[optB88-vdW//r2SCAN+rVV10] bare Ru(0001), reaction WF6 → WF5* + F*, 1.01 nm² cell (remark: r2SCAN+rVV10 missed its lab check on barriers; a higher saddle may lie on the way): activation barrier (from the adsorbed state) = 0.09 eV, transition-state energy (relative to the separated reactants) = -0.64 eV
[r2SCAN] interstitial O at the Σ5 (310)[001] symmetric tilt grain boundary in CsCl-type RuAl, most stable site, one solute atom per 0.84 nm²: shortest O-Al distance from the solute = 1.77 Å, shortest O-Ru distance from the solute = 2.24 Å, Bader charge of the O solute = -1.71 e, Voronoi volume of the O solute = 10.2 Å³
[PBEsol] hexagonal B2 Co3 Zr1 (P6/mmm, No. 191) (remark: the lattice has imaginary phonons at 295 K in one or more functionals): lattice constant a = 4.807 Å, lattice constant c = 3.0062 Å; vs measured: a = 4.863, c = 3.043 Å (diffraction)
[PBEsol] silicon on the aluminum sublattice at the (113)[1-10] symmetric tilt CSL boundary (Σ = 11) in the L1_2 phase of Al₃Sc, solute coverage of one atom per 1.11 nm² (remark: not checked against measurements): segregation energy from a substitutional site in bulk Al3Sc (negative if bound) (most stable site) = -0.28 eV
[r2SCAN] 4H-SiC:B (P63mc, [B] = 1.3×10²¹ cm⁻³, 2.78% of Si sites), ordered neutral h-site dopants, 4 C neighbors, undoped-host lattice (r2SCAN), site sym. 3m, w/o SOC (remark: not checked against measurements; another form is close in energy, and other methods may prefer it): Fermi level below the valence band edge = 0.190 eV, Fermi level below the conduction band edge = 2.749 eV
[PBE0-D3(BJ)/SMD//B3LYP-D4 with no outer waters] complexation of aqueous [MoO₂(OH)₂(H₂O)] by C₂H₅NO₂ to form [MoO₂(C₂H₄NO₂)(OH)(H₂O)] with loss of H₂O, ligand, in any protonation state: glycinate (remark: not checked against measurements, and ωB97M-V/SMD's mean absolute error on binding constants is 8.1 log units): log10 of the equilibrium constant at 25 °C = 2.9
[rev-vdW-DF2] the transition state for diffusion of N into the Si-terminated tetragonal MoSi2(112) surface, 1.2 N atoms/nm², between its most stable site on the surface and that up to 2.15 Å deep: largest displacement of a host atom = 0.55 Å, strain energy of the host lattice = 1.00 eV
[DD-r2SCAN] m-HfO₂, osmium substituting for hafnium, lowest-energy configuration for each charge state (remark: not checked against measurements): transition level above valence band (0/-1) = 3.99 eV, pressure coefficient of the transition level's height above the valence band (0/-1) = 17 meV/GPa, pressure coefficient of the transition level's depth below the conduction band (0/-1) = -10 meV/GPa
[HSE06-D3(BJ)//r2SCAN+rVV10] hydroxyl-covered α-Al₂O₃(0001) surface bearing 15.3 bridging OH groups nm⁻², reaction O-H* + Hf(OMe)4 → O-Hf(OMe)3* + MeOH (first ligand exchange), cell cross-section 1.37 nm² parallel to the surface (remark: not checked against measurements): adsorption energy before reaction (negative if bound) = -2.01 eV, reaction energy (from the separated reactants to the separated products) = -1.70 eV, reaction energy (from the separated reactants to the separated products, at the best site found) = -1.76 eV, reaction energy (from the separated reactants to the adsorbed products, before desorption) = -2.33 eV, desorption energy of the gaseous product = 0.64 eV
[r2SCAN+rVV10] hydroxylated m-ZrO₂(-111) with 4.5 × 10¹⁴ bridging OH/cm², reaction O-H* + Ru(tmm)(CO)3 → O-Ru(CO)3(tmm·H)* (Ru(tmm)(CO)3 = tricarbonyl(trimethylenemethane)ruthenium) at a full inhibitor layer of butanal (bound by butanal + H* → C4H9O*; 3.0 per nm²), cell footprint 1.33 nm² (remark: not checked against measurements; from a constrained structure, not a true saddle; the true top may be higher): transition-state energy (relative to the separated reactants) = 1.01 eV, activation barrier (from the adsorbed state) = 1.60 eV, shift of the transition-state energy by the inhibitor (inhibited less uninhibited surface, each at its best site) = 0.78 eV
[r2SCAN] amorphous indium-gallium oxide (1:2 In:Ga), O atom (bonded to 1 In and 2 Ga at 1.86 to 2.17 Å), undefected host, quenched structure no. 1 (remark: such values missed their lab check; a learned potential made the glass): quadrupole coupling C_Q of ¹⁷O = -4.42 MHz, field-gradient asymmetry η = 0.64
[ωB97X-D3(BJ)] gaseous InMe(acac)⁻, singlet, anion of: (acetylacetonato)(methyl)indium: Hirshfeld charge on the In atom = -0.01 e, Hirshfeld charge on the methyl ligand = -0.40 e, Hirshfeld charge on the acetylacetonato ligand = -0.60 e
[r2SCAN] Ti-alloyed polar Pca2₁ Hf₀.₅Zr₀.₅O₂ with Ti on 12.5% of cation sites, (001) film with ε_xx = ε_yy = 0% in the film plane, one quasirandom Hf₁₄Zr₁₄Ti₄O₆₄ supercell, monodomain, index 1 for the long axis, index 3 for the polarization direction relative to fluorite (remark: not checked against measurements): piezoelectric constant e33 = -2.18 C/m², piezoelectric constant e31 = -3.97 C/m², piezoelectric constant e32 = -2.62 C/m², piezoelectric constant e15 = -0.58 C/m², piezoelectric constant e24 = 0.62 C/m²
[r2SCAN + one-dimensional multiphonon theory with HSE06 coupling] β-Si₃N₄, hydrogen–phosphorus defect pair (Hᵢ–P_Si), N↑ − N↓ equivalent to 1 μB at q = +1 and 0 μB at q = 0 (remark: it has rearranged away from the named sites; one charge is never the lowest (negative U); from an extrapolated curve; such values missed their lab check badly, and real capture can be far faster): direct multiphonon capture cross-section at 300 K (hole capture at charge 0) = 6.3e-16 cm²
[r2SCAN] wurtzite GaN (P6₃mc, No. 186), nitrogen antisite on the gallium site, charge 0, C3v symmetry, atom: the defect's N, with 3 N as neighbours (remark: the structure may be metastable in r2SCAN; further local modes may be missing; may depend on the cell's size and k-points): single-atom (Einstein) wavenumber (stiffest axis, with all other atoms held) = 582 cm-1, single-atom (Einstein) wavenumber (middle axis, with all other atoms held) = 529 cm-1, single-atom (Einstein) wavenumber (softest axis, with all other atoms held) = 523 cm-1
[r2SCAN] Ti-alloyed polar Pca2₁ ZrO₂ with Ti on 6.25% of cation sites, (001) film with ε_xx = ε_yy = -3% in the film plane, one quasirandom Zr₃₀Ti₂O₆₄ supercell, monodomain, index 1 for the long axis, index 3 for the polarization direction relative to fluorite (remark: not checked against measurements; functionals disagree widely): piezoelectric constant e33 = -0.35 C/m²
[PBE0-D3(BJ) on r2SCAN+rVV10 geometries] amorphous Si₅₂N₅₆H₁₆ (a model of Si-rich SiN:H at 13 at.% H concentration), reaction Si-N + H2O → Si-OH + H-N of one molecule with one Si-N bond, at one 1.81 Å bond picked for a low product, with the attacked Si bonded to 1 H, 2 N and 1 Si, and the leaving N to 3 Si at angles of 107° and 133° to the bond (remark: the same calculation in r2SCAN+rVV10 missed its lab check on reaction energies; the glass is a bond-switching model; includes a lasting rearrangement of the glass): reaction energy (from the free gas and the empty glass, negative if favourable) = -1.26 eV
[HSE06 on r2SCAN geometries] amorphous indium-zinc oxide (1:1 In:Zn), O atom (bonded to 3 In and 1 Zn; 2.64 Å from the defect) at an O vacancy holding one H (charge -1; as H on metal; the missing O was bonded to 2 In and 1 Zn; nearest metals In at 1.9 Å, Zn at 2.1 Å, In at 2.2 Å, In at 3.2 Å and Zn at 3.6 Å) (remark: such values missed their lab check; a learned potential made the glass; the structure isn't a minimum in HSE06; it may ionize in a larger cell; metals trap two of the electrons, and in HSE06 such forms are almost never as stable as charge +1): quadrupole coupling C_Q of ¹⁷O = 2.30 MHz
[r2SCAN] amorphous oxide with a metal composition of In:Ga:Zn = 2:1:1, H atom (neighbours Ga at 1.71 Å (which has 3 O), Zn at 1.85 Å (4 O), In at 2.23 Å (5 O); nearest O at 2.51 and 2.59 Å) at an O vacancy holding two H (charge +2; as one H on metal and a hydroxyl; the missing O was bonded to 1 In, 1 Ga and 1 Zn; nearest metals Ga at 1.8 Å, Zn at 2.1 Å, In at 2.1 Å, Ga at 3.0 Å and Zn at 3.6 Å) (remark: such values missed their lab check, which had only other elements; a learned potential made the glass; includes a lasting rearrangement of the glass; the sign means little, as η is near 1): quadrupole coupling C_Q of ²H = 0.038 MHz, field-gradient asymmetry η = 0.95
[r2SCAN with half a core hole] amorphous indium-gallium oxide (3:1 In:Ga), O atom (neighbours In at 2.07 Å (which has 5 O), In at 2.10 Å (5 O), In at 2.43 Å (6 O), In at 2.43 Å (6 O)), pristine structure from quench run 3, 1 eV line broadening, absolute energy scale set by the measured peak of ZnO (remark: such values missed their lab check; a learned potential made the glass): onset of the O K-edge absorption (where the cross-section reaches 0.25 Mb) = 531.33 eV, centroid of the O K-edge absorption (over 528 to 548 eV) = 537.96 eV, peak energy of the O K-edge absorption (1st of 4 peaks) = 533.2 eV, peak energy of the O K-edge absorption (2nd of 4 peaks) = 535.1 eV, peak energy of the O K-edge absorption (3rd of 4 peaks) = 538.8 eV, peak energy of the O K-edge absorption (4th of 4 peaks) = 542.7 eV
[HSE06] 3C-SiC (F-43m), N on C's site next to a vacancy of C, in its lowest form at each charge (remark: not checked against measurements): transition level above the valence band top at a hydrostatic volume change of -1.5% (+1/0) = 2.015 eV, transition level above the valence band top at a hydrostatic volume change of +1.5% (+1/0) = 1.914 eV, transition level above the valence band top at -1% strain under uniaxial stress along [110] in the most favourable orientation (+1/0) = 1.911 eV, transition level above the valence band top at +1% strain under uniaxial stress along [110] in the most favourable orientation (+1/0) = 1.853 eV
[rev-vdW-DF2] Pd(111) with one Pd atom 4.5 Å below the surface replaced by Br: height of Br above the clean surface's top atoms = -4.42 Å, displacement of Br from the lattice site = 0.09 Å, distance from Br to the nearest Pd = 2.76 Å, Bader charge of Br = -0.06 e, largest displacement of a host atom = 0.09 Å
[rev-vdW-DF2] zinc-blende ZnS(110), with one H2S for each top Zn, a third of them split into SH and H, band of the S-H stretch of SH bonded to Zn (mixed with the S-H stretch of SH2 bonded to Zn; the higher in wavenumber of 2 such; one mode per cell), 1.2 nm² cell (remark: not checked against measurements): infrared intensity (per cell, field normal to the surface) = 0.2 km/mol
[CCSD(T)//PBE0-D3(BJ)] gas-phase reaction TaBr4 → TaBr3 + Br (remark: not checked against measurements; a ground state's spin is unsure): reaction enthalpy at 298 K = 367.8 kJ/mol